Computed values

compound & symmetry & system & method & remark & result & measured \\
\hline
NbCu₂Zn₃ & P4/mmm, No. 123 & - & PET-OMat-S (machine-learned potential) & - & G_Hill 47.67 GPa; VRH Young's modulus 126.5 GPa; C11 167.6 GPa; C12 92.72 GPa; C13 111.2 GPa; C33 131.8 GPa & - \\
MgZnO₂ & P4/mmm, No. 123 & 5 GPa & DFT (LDA) & - & calculated minimum direct band gap 3.113 eV & MgZnO2 (alloy, P63mc): band gap 4.5 eV (film) \\
magnesite (MgCO3) & R-3c & -1.5% biaxial strain in the (0001) plane & GLLB-SC & - & direction-averaged hole mass m_h (harmonic mean) 3.592 m0 & - \\
Nb₂MoAu₂ & I4/mmm, No. 139 & - & DFT (r2SCAN) & - & V/N 17.1 Å³/atom & - \\
V2MoO8 & Cmm2 & -0.75% uniaxial strain along [010] & DFT (r2SCAN) & - & V/N 13.1 Å³/atom & unstrained V2MoO8 (Cmm2): volume 13.18 Å³/atom (diffraction) \\
MgCdZnS₃ & R3m, No. 160 & +1% uniaxial strain parallel to [11-20] & DFT (LDA) & - & calculated minimum direct band gap 1.524 eV & - \\
TaRh₂ & Cmcm, No. 63 & - & MS-B86bl & - & density of electronic states g(E) within roughly 0.2 eV on either side of the Fermi level 0.626 states/eV per atom & - \\
SnPtS₃Se & Cm, No. 8 & +3% uniaxial strain parallel to [001] & r2SCAN+D3(BJ) & without LO-TO splitting & maximum zone-center phonon frequency (no LO-TO splitting) 328 cm-1 & - \\
AgInSn₂ & P4/mmm, No. 123 & - & BLYP & - & V/N 28.0 Å³/atom & - \\
Ag2NiSn & P4/mmm & - & DFT (r2SCAN) & - & density of electronic states g(E) within roughly 0.2 eV on either side of the Fermi level 0.454 states/eV per atom; ⟨v_F⟩ 7.297 10⁵ m/s; unscreened plasma energy averaged over polarisation directions 6.707 eV; in-plane Drude plasma frequency 7.041 eV; intraband plasma frequency ω_p (E ∥ c) 5.984 eV; direction-averaged ρλ 9.044 10⁻¹⁶ Ω m² & - \\
CdHgZn₂Se₄ & P-42m, No. 111 & at the lattice parameters of CdHgZn₂S₄ & vdW-DF-cx & without LO-TO splitting & maximum zone-center phonon frequency (no LO-TO splitting) 281 cm-1 & - \\
Zr₂N₂Te & P6₃/mmc, No. 194 & - & revTPSS & - & formation energy from the elements -1.49 eV/atom & - \\
Be₂PN₃ & Cmc2₁, No. 36 & +0.75% uniaxial strain parallel to [001] & MACE-MPA-0 (machine-learned potential) & - & energy relative to the unstrained structure 0.728 meV/atom; uniaxial normal stress (compression negative) 3.924 GPa & - \\
LiLuTe₂ & R-3m, No. 166 & - & DFT-PBEsol & - & C13 20.08 GPa; C33 58.82 GPa; C44 20.68 GPa; Poisson's ratio (Voigt–Reuss–Hill average) 0.234; longitudinal wave velocity of the polycrystalline aggregate 3.178 km s⁻¹; aggregate shear-wave velocity V_S 1.872 km s⁻¹ & - \\
K₃NaAg₂Te₃ & Amm2, No. 38 & - & DFT (r2SCAN) & - & direction-averaged hole mass m_h (harmonic mean) 0.283 m0 & - \\
MgCdSSe & P3m1, No. 156 & -0.5% (0001) biaxial strain & hybrid DFT (HSE06) & - & calculated E_g 2.38 eV & - \\
BaSr₃Mg₂As₄ & Cm, No. 8 & - & MACE-MPA-0 (machine-learned potential) & - & B_0 38 GPa & - \\
BaCdSe₂ & P6₃/mmc, No. 194 & - & DFT-PBEsol & - & frequency of the lowest Γ-point optical mode (negative values denote imaginary frequencies) 40.24 cm-1 & - \\
Mg₂Hg₃Se₃Te₂ & R3m, No. 160 & +1.5% (0001) biaxial strain & DFT-PBEsol & - & frequency of the lowest Γ-point optical mode (negative values denote imaginary frequencies) 16.91 cm-1 & - \\
MoSi₅Ge₆ & P3m1, No. 156 & - & DFT-PBEsol & - & frequency of the lowest Γ-point optical mode (negative values denote imaginary frequencies) 19.15 cm-1 & - \\
Pb5Se4Te & R-3m & at 2 GPa & GFN1-xTB (tight binding) & - & V/N 26.2 Å³/atom & - \\
Y₂RuCo₃ & R-3m, No. 166 & - & hybrid DFT (HSE06) & - & formation energy from the elements -0.30 eV/atom & - \\
MnAs2 & Pnnm & - & hybrid DFT (HSE06) & doubtful: the cell isn't fully relaxed & density of electronic states g(E) within roughly 0.2 eV on either side of the Fermi level 0.307 states/eV per atom; spin polarization near the Fermi level 25.34 %; maximum site-projected spin moment 3.179 μB & - \\
Al₄P₃Sb & Amm2, No. 38 & +2% axial strain along [100] at fixed cross-section & DFT-PBEsol & - & mean nearest-neighbour (NN) spacing 2.416 Å; shortest Sb nearest-neighbour distance 2.573 Å; longest Sb–X distance (X = first-shell neighbor) 2.589 Å & - \\
VC & Cmcm & - & hybrid DFT (HSE06) & doubtful: it relaxed to a cell whose proportions differ from the given one's by over 8% & V/N 8.3 Å³/atom & VC (Fm-3m): volume 9.14 Å³/atom (diffraction) \\
VGe2 & I4/mmm & - & DFT (r2SCAN) & - & V/N 14.5 Å³/atom & - \\
Sc₂PBi & P6₃/mmc, No. 194 & - & hybrid DFT (HSE06) & - & frequency of the lowest Γ-point optical mode (negative values denote imaginary frequencies) 60.24 cm-1 & - \\
aluminum selenide & R-3, No. 148 & - & DFT (LDA) & - & calculated minimum direct band gap 1.144 eV & Al2Se3 (wurtzite, P63mc): band gap 3.1 eV (298 K) \\
TaCr7 & I4/mmm & - & r2SCAN-L & - & density of electronic states g(E) within roughly 0.2 eV on either side of the Fermi level 0.632 states/eV per atom & - \\
BaAgIBr₂ & C2/m, No. 12 & - & DFT-PBEsol & - & conduction-band effective mass 0.30 m0 & - \\
SrAg₄Sb₂ & R-3m, No. 166 & - & DFT-PBEsol & - & formation energy from the elements -0.32 eV/atom & - \\
MgLu₃O & Pm-3m, No. 221 & at the lattice parameters of MgLa₃O & DFT (LDA) & - & calculated E_g 0.00 eV & - \\